Calculated properties

When a (1 0 0)-oriented surface of UOS (uranium oxysulfide) (space group No. 129) (7.5 Å thick film) is calculated with GGA-PBEsol (remark: doubtful), the N(E) within ~0.2 eV of EF is 1.824 states/eV per atom and the degree of spin polarisation around EF is 96.21 %.

When a sheet of As (space group P-3m1) (4 layers) is calculated with LDA+SOC, the vacuum work function is 4.67 eV. As measured, As (R-3m) has a work function of 4.72 eV (photoelectric).

When FeCu₃PtPd₄ (space group No. 42) is calculated with GGA-PBEsol, the N(E) within ~0.4 eV of EF is 0.679 states/eV per atom, the degree of spin polarisation around EF is -30.61 %, the maximum local spin moment is 3.158 μ_B and the energy relative to the composition-weighted average of FePt₄Pd₄ and FeCu₄Pd₄ in their I4/mmm forms is -21.57 meV/atom.

When neutral tin on the lead site (site 1 of 2) in Pb₄SnS₅ (space group No. 12) (periodic cell with 30 atoms) is calculated with HSE, the computed widest band gap in the vicinity of the Fermi level is 0.639 eV and the computed energy of the lowest unoccupied state relative to the highest occupied state is 0.639 eV. Experiment gives undoped Pb0.8Sn0.2S (alloy, Pnma) a band gap of 1.22 eV (295 K, diffuse reflectance).

When zinc replacing gallium in Fe₂CoGaC (space group No. 10) (on 1 of 6 sublattice sites) is calculated with r2SCAN+rVV10, the N(E) within ~0.4 eV of EF is 0.591 states/eV per atom, the degree of spin polarisation around EF is -40.30 %, the total spin moment per cell is 31.67 μ_B and the maximum local spin moment is 2.185 μ_B.

When the (100) surface of CsAg3Se2 (space group C2/m) (15.2 Å film) is calculated with HSE, the electron affinity (EA) is 3.27 eV.

We ran HSE on Nb substituting for Zr (site 2 of 2) in ZrMoN2 (space group R-3) (1 in 12) and found that its substitutional energy is 0.72 eV.

We ran r²SCAN on V substituting for Zr in ZrTe (space group P-6m2) (1 in 18) and found that its a is 3.807 angstrom, its c-axis length is 3.855 angstrom, its doped-site bond distance d_avg, averaged over the 6 nearest neighbours is 2.893 angstrom and its volumetric strain based on volume per atom is -0.266 %.

We ran r²SCAN on Mn₂Au₄Pd₃ (space group No. 12) (remark: not the ground state) and found that its total magnetic moment per atom is 1.01 μ_B/atom.

When a (1 0 0)-oriented surface of AuAl (space group No. 62) (9.3 Å thick film) is calculated with LDA (remark: doubtful), the N(E) within ~0.2 eV of EF is 0.409 states/eV per atom.

When Pb₆S₂TeSe₃ (space group No. 8) is calculated with GGA-PBEsol (remark: doubtful: the gap is so narrow that the bands may be inverted), the reciprocal of the direction-averaged inverse hole effective mass is 0.099 mₑ.

We ran HSE on Mg₂Cd₂Se₃Te (space group No. 8) and found that its computed widest band gap in the vicinity of the Fermi level is 1.930 eV and its computed energy of the lowest unoccupied state relative to the highest occupied state is 1.930 eV.

We ran rVV10 on Cs₆Na₃Ir₃OCl₁₇ (space group No. 1) and found that its maximum local spin moment is 0.421 μ_B.

We ran r²SCAN on a thin (001)-oriented layer of Ce₂S₃ (cerium(III) sulfide) (thickness ≈ 8 Å, Te substituted for the outermost S) and found that its maximum local spin moment is 0.995 μ_B.

We ran r2SCAN+rVV10 on neutral lithium on the chromium site in NaLi₂CrO₄ (space group No. 121) (supercell size: 32 atoms, reference: pure elements) and found that its formation energy is 7.53 eV.

When SrCa₃Au₂P₂ (space group No. 8) is calculated with GGA-PBEsol (remark: doubtful: it relaxed to a cell whose proportions differ from the given one's by over 8%), the mean atomic volume is 26.9 Å3/atom.

We ran HSE on YSc₂Pd₄Zn (space group No. 166) and found that its N(E) within ~0.4 eV of EF is 0.507 states/eV per atom.

We ran TM on BaAu6Ge (space group R-3m) and found that its N(E) within ~0.2 eV of EF is 0.338 states/eV per atom.

We ran rVV10 on ZrWCoSi₂ (space group No. 119) and found that its N(E) within ~0.2 eV of EF is 0.855 states/eV per atom, its degree of spin polarisation around EF is -32.91 % and its maximum local spin moment is 0.831 μ_B.

When Mn substituting for Mg in Mg2FeO4 (space group I41/amd) (1 in 8) is calculated with N12-SX, the total spin moment per cell is 21 μ_B and the maximum local spin moment is 4.007 μ_B.

We ran HSE on a neutral titanium vacancy in TiFePd₄ (space group No. 65) (supercell size: 36 atoms, reference: pure elements) (remark: doubtful: it includes the strain energy of another functional's geometry) and found that its formation energy is 2.92 eV.

We ran r²SCAN on the (100) surface of In4GaP2As3 (space group C2) (9.3 Å film) and found that its mean nearest-neighbor separation is 2.532 angstrom, its distance between the top and bottom atomic planes of the slab is 8.715 angstrom and its minimum nearest-neighbour distance is 2.403 angstrom.

When Ir₂CoPtGe₄Si₄ (space group No. 10) is calculated with r²SCAN, the N(E) within ~0.4 eV of EF is 0.282 states/eV per atom and the energy relative to the composition-weighted average of IrPtGe₂Si₂ and IrCoGe₂Si₂ in their R-3m forms is 4.369 meV/atom.

When a neutral scandium vacancy (site 2 of 3) in LaSc₃Zn₄ (space group No. 123) (supercell size: 32 atoms, reference: pure elements) is calculated with HSE (remark: doubtful: it includes the strain energy of another functional's geometry), the formation energy is 1.72 eV.